Computed values

When InGaN2 in No. 160 is calculated with DFT-HSE06, the computed minimum vertical band gap is 1.095 eV. Experimentally, In0.5Ga0.5N (alloy, wurtzite, P63mc) has a band gap of 1.75 eV (film, 295 K, optical absorption).